Calculated properties

crystal & space group & system & method & calculated minimum direct band gap [eV] & experimental value \\
\hline
Sr$_{2}$Y$_{2}$NaAgSe$_{6}$ & Amm2 & - & HSE06 & 2.517 & - \\
SrGeAs$_{2}$O$_{8}$ & C2/m & in the SrGeP$_{2}$O$_{8}$ lattice & CAM-B3LYP & 8.653 & - \\
ZnAlNO & Pmc2$_{1}$ & - & revPBE0 & 4.621 & - \\
BaAgSi$_{2}$P$_{3}$ & P2$_{1}$/m & in the BaCuSi$_{2}$P$_{3}$ lattice & HSEsol & 2.199 & - \\
Ba$_{3}$Hf$_{2}$SnO$_{9}$ & P-3m1 & - & r2SCAN & 5.145 & - \\
Y$_{4}$Se$_{3}$SCl$_{4}$ & Fmm2 & - & vdW-DF & 2.518 & - \\
Cd$_{3}$SnS$_{3}$Te & R3m & in the Cd$_{3}$ZnS$_{3}$Te lattice & LC-ωPBE & 5.875 & - \\
Sr$_{4}$SbCl$_{5}$ & Immm & - & optB86b-vdW & 1.279 & - \\
LiHfPtAl & F-43m & - & GW (G0W0@HSE06) & 2.571 & - \\
Mg2Zn3SSe4 & R3m & - & HSE06 & 2.782 & - \\
Pb$_{3}$Sn$_{2}$S$_{3}$Se$_{2}$ & R3m & - & HSE06 & 0.343 & - \\
Sr$_{3}$Sn$_{2}$O$_{7}$ & Cmmm & - & DD-r2SCANH & 5.164 & - \\
Ga$_{3}$AlP$_{2}$N$_{2}$ & Cmm2 & - & HSE06 & 0.489 & - \\
Ge3Si & R3m & +1% biaxial strain in the (0001) plane & GW (G0W0@HSE06) & 1.050 & - \\
KCaCO$_{3}$F & P-6m2 & - & evGW0@r2SCAN & 7.428 & - \\
IrSbP & P2$_{1}$/c & biaxial ε$_{∥}$ = +3%, (001) plane & HSE06 & 1.295 & - \\
AlBN2 & Pm & +2% uniaxial strain along [100] & r2SCAN+rVV10 & 3.375 & - \\
RbYTe2 & R-3m & on the lattice of RbScTe2 & HSE06 & 2.565 & - \\
RbY$_{2}$InS$_{4}$ & P-6m2 & biaxial ε$_{∥}$ = -2%, (11-20) plane & HSE06 & 2.918 & - \\
PbGe2Si5 & Cm & on the lattice of Sn2PbSi5 & HISS & 0.766 & - \\
Li$_{2}$ClBr & R-3m & - & HSE06 & 6.358 & - \\
BaPbTi$_{2}$O$_{6}$ & Pmm2 & - & optB88-vdW & 2.483 & - \\
PbGe$_{3}$Se$_{2}$Te$_{2}$ & Cm & - & PBEsol0 & 1.415 & - \\
cesium magnesium chloride & Pm-3m & in the CsCdCl$_{3}$ lattice & r2SCAN+D3(BJ) & 4.648 & unstrained CsMgCl3 (P63/mmc): band gap 8.5 eV \\